Computed values

- MoRuHg in I4mm, on the lattice of MoRuAu: OFR2 density of states within about 0.2 eV of the Fermi energy 0.607 states/eV per atom, mean magnitude of the group velocity on the Fermi surface 3.319 10⁵ m/s
- 2H-copper aluminum dioxide, -3.6% biaxial strain in the (11-20) plane, other dimensions held: PBEsol+D3(BJ) mean electronic dielectric constant ε∞ 5.783, n_avg (long-wavelength limit, mean over directions) 2.405 [experimental value: unstrained CuAlO2 (R-3m): electronic permittivity 3.6 (single crystal, along c, refractive index from interference fringes)]